Computed values

Q: What does DFT-r2SCAN give for Zr-site Sc (Sc_Zr) (site 1 of 2) in ordered Hf₀.₂₅Zr₀.₅Ti₀.₂₅Si (Pm, #6) (site fraction 1/8) (remark: doubtful: it includes the strain energy of another functional's geometry)?
A: The substitution energy E_sub is 0.3 eV.

Q: What does DFT-PBE give for neutral antisite vanadium on the Si sublattice (site 1 of 2) in InSi₂VO₈ (I4̄m2, #119) (cell size N_atoms = 36)?
A: The total magnetization of the cell is 1 Bohr magnetons and the largest local magnetic moment (spin contribution) is 0.440 Bohr magnetons.

Task: estimate the vdW-DF2 result for a PdSeS(010) slab (P2₁/c, #14) (5.7 Å thin film).
Answer: electron affinity (EA) 4.9 eV

Task: estimate the PET-OMAD-S (machine-learned potential) result for an ordered Ge₀.₅SiSn₀.₅C(010) slab (Cm, #8) (6.9 Å thin film).
Answer: specific surface energy 1.4 J/m2

Q: What does CHGNet 0.3.0 (machine-learned potential) give for ordered Al₀.₂₅Ga₀.₇₅N (P4̄3m, #215)?
A: The mixing enthalpy with respect to F4̄3m GaN and F4̄3m AlN is -11.61 meV atom⁻¹.

Task: estimate the DFT (LDA) result for BeGeAs₂ (R3m, #160).
Answer: lattice parameter a 3.792 Å and c 18.48 Å

Task: estimate the PET-OMat-S (machine-learned potential) result for the (100) surface of SrIn2Al2 (Imm2) (9.4 Å film).
Answer: specific surface energy 0.5 J/m2

Task: estimate the DFT-r2SCAN result for a 2D sheet of ordered Ta₁.₅Nb₀.₅CS₂.
Answer: average DOS within approximately ±0.4 eV of the Fermi level 0.261 states/eV per atom and enthalpy of mixing from the two-dimensional end members Nb₂CS₂ and Ta₂CS₂ of the same structure type -2.873 meV atom⁻¹

Task: estimate the DFT-PBE result for the (001) surface of MgZn2O3 (Immm) (18.0 Å film).
Answer: specific surface energy 1.8 J/m2

Task: estimate the PET-OMat-S (machine-learned potential) result for a neutral Ti vacancy in TiMoAlC (P-6m2) (32-atom cell, from the pure elements).
Answer: energy of formation 4.0 eV

Q: What does DFT-PBEsol give for Ba-site Sr (Sr_Ba) in barium manganese arsenide (BaMn₂As₂) (I4/mmm, #139) (site fraction 1/5)?
A: The lattice parameter a is 4.004 Å, the c is 12.96 Å, the doped-site bond distance d_avg, averaged over the 20 nearest neighbours is 3.665 Å and the ΔV/V (per-atom volumes) is -1.224 %.

Q: What does DFT-PBEsol give for a SnCu₂Ag(100) slab (Pmn2₁, #31) (8.9 Å thin film)?
A: The average DOS within approximately ±0.2 eV of the Fermi level is 0.298 states/eV per atom.

Experimentally, Cs2CdCl4 (I4/mmm) has a formation enthalpy of -1326 kJ/mol (powder, 298.1 K, solution calorimetry).
Task: estimate the DFT (LDA) result for Ruddlesden–Popper cesium tetrachlorocadmate (I4/mmm, #139) (remark: doubtful: it includes the strain energy of another functional's geometry).
Answer: E_f -1.8 eV per atom

Q: What does DFT (LDA) give for a neutral S vacancy defect (Vac_S) in ordered ZnSe₀.₂₅S₀.₇₅ (P4̄3m, #215) (vs. pure elements, 32 atoms/cell) (remark: doubtful: it includes the strain energy of another functional's geometry)?
A: The energy of formation is 4.5 eV.

Q: What does HSE06@PBE give for ordered Ge₀.₅Si₀.₅O₂ (P2₁/c, #14)?
A: The calculated max. energy gap near EF is 4.966 eV and the calculated HOMO-LUMO gap is 4.966 eV.

Task: estimate the r²SCAN+D3(BJ) result for purple plague (AuAl₂) (remark: doubtful).
Answer: average DOS within approximately ±0.4 eV of the Fermi level 0.320 states/eV per atom

Task: estimate the DFT (LDA) result for a neutral K vacancy defect (Va_K) in VSc₃KP₄ (P4̄3m, #215) (cell size N_atoms = 36) (remark: doubtful).
Answer: average DOS within approximately ±0.4 eV of the Fermi level 0.924 states/eV per atom

Q: What does DFT-PBE give for the (11-20) surface of Ca2NH (P-3m1) (5.3 Å film)?
A: The ionization potential (IP) is 2.6 eV.

Q: What does DFT-r2SCAN give for an InScYN₃(100) slab (C2/m, #12) (9.8 Å thin film)?
A: The average nearest-neighbor distance is 2.159 Å, the distance between the top and bottom atomic planes of the slab is 8.188 Å and the separation of the closest pair of atoms is 2.052 Å.

Q: What does DFT-PBE give for an Au₄MnSc(010) slab (C2/m, #12) (5.4 Å thin film)?
A: The magnetic moment per atom is 0.8 Bohr magnetons per atom.

Q: What does DFT-PBE give for neutral H in an interstitial position (Hᵢ) in Mg₂CaAs₂ (P3̄m1, #164) (vs. pure elements, 30 atoms/cell)?
A: The energy of formation is 1.5 eV.

In experiments on AlP (F-43m), the smallest direct gap is 3.6 eV (298 K, at zone centre).
Q: What does optB88-vdW give for wurtzite aluminium phosphide (P6₃mc, #186)?
A: The calculated direct gap Eg,dir is 2.518 eV.

Q: What does LAK give for Ge substituting for As (site 2 of 2) in NbMoAs2 (P-3m1) (1 in 16)?
A: The average DOS within approximately ±0.4 eV of the Fermi level is 0.438 states/eV per atom.

Task: estimate the PW91 result for Sb-site Pb (Pb_Sb) in a sheet of BiSbTe₃ (site fraction 1/4).
Answer: calculated max. energy gap near EF 0.830 eV and calculated HOMO-LUMO gap 0.000 eV